DFT results

1. AgBrI3Na3 (Pm-3m): r²SCAN+D3(BJ) cell volume per atom 29.8 Å3/atom
2. AsNbOs (F-43m): r2SCAN cell volume per atom 17.9 Å3/atom
3. Au2SeTe2 (C2/m): r2SCAN cell volume per atom 23.8 Å3/atom
4. BiPb2Sr (P4/mmm), biaxially strained by +0.8% in the (110) plane: OFR2 cell volume per atom 31.1 Å3/atom
5. AlCuNi2 (Pmmm): MS-B86bl cell volume per atom 11.3 Å3/atom
6. In4AsSb3 (I-42m): CAM-B3LYP+SOC cell volume per atom 33.1 Å3/atom
7. F4InKRb2 (Pm): LDA cell volume per atom 19.7 Å3/atom
8. BaRu2Sn2 (I4/mmm): SevenNet-l3i5 (machine-learned potential) cell volume per atom 24.2 Å3/atom
9. ruthenium tetraoxide (C2/c), at 3 GPa: HSE06+D3 cell volume per atom 13.8 Å3/atom
10. PdSr2 (Fm-3m): TM cell volume per atom 34.1 Å3/atom
11. Hf2Se3TaTe3 (P3m1), biaxially strained by -1.5% in the (0001) plane: rVV10 cell volume per atom 26.7 Å3/atom
12. C3Nb4Zr2 (P-3m1): PBEsol cell volume per atom 14.6 Å3/atom
13. LT-GePtTi, at 12 GPa: r2SCAN cell volume per atom 16.5 Å3/atom
14. Ca3AsF3 (P21/m): r²SCAN+D3(BJ)-ATM cell volume per atom 21.1 Å3/atom
15. NbTaS3Te (P3m1): r²SCAN+D3(BJ) cell volume per atom 21.2 Å3/atom
16. AuSbSn (P3m1): MS-PBEl cell volume per atom 24.7 Å3/atom
17. ZrTiAl6 (P-6m2): r²SCAN+D3(BJ) cell volume per atom 16.1 Å3/atom
18. AsB4P3 (Cm): PET-OMAD-S (machine-learned potential) cell volume per atom 12.1 Å3/atom
19. potassium diiodoaurate(I) (P6_3/mmc): PET-MAD-S 1.6 (machine-learned potential) (remark: doubtful: it relaxed to a cell whose proportions differ from the given one's by over 8%) cell volume per atom 52.6 Å3/atom
20. Mo (Im-3m): LAK cell volume per atom 16.3 Å3/atom; vs observed: volume 15.58 Å³/atom (diffraction)
21. GeNi2PdPtSi (P4mm): rVV10 cell volume per atom 13.8 Å3/atom
22. aluminium thiophosphate (I-4), biaxially strained by +1% in the (001) plane: PET-OMat-S (machine-learned potential) cell volume per atom 23.9 Å3/atom; vs observed: unstrained AlPS4 (P222): volume 23.99 Å³/atom (diffraction)
23. GaNi4Zr (F-43m): PET-OMat-S (machine-learned potential) cell volume per atom 13.0 Å3/atom
24. CsScS2O8 (P-3m1): SevenNet-0 (machine-learned potential) cell volume per atom 18.0 Å3/atom
25. magnesium tin nitride (I-42d), uniaxial [100] strain of +1%: PET-MAD-S 1.6 (machine-learned potential) cell volume per atom 14.1 Å3/atom
26. BaSrScSbO6 (Cm): GAM cell volume per atom 13.9 Å3/atom
27. BiCsN (C2/m), biaxially strained by +1% in the (010) plane: r²SCAN+SOC cell volume per atom 38.1 Å3/atom
28. Sc4Au6CuAg (I4mm): r2SCAN cell volume per atom 18.0 Å3/atom
29. CdMgO3Zn (R3m): r²SCAN+rVV10 cell volume per atom 13.1 Å3/atom
30. LaAg3Al2 (P6/mmm): PBEsol cell volume per atom 19.7 Å3/atom; vs observed: volume 20.21 Å³/atom (diffraction)
31. ordered Sr0.5Ba0.5O2 (C2/m): PBEsol cell volume per atom 14.8 Å3/atom
32. PdPtZr2 (Amm2): HISS cell volume per atom 18.9 Å3/atom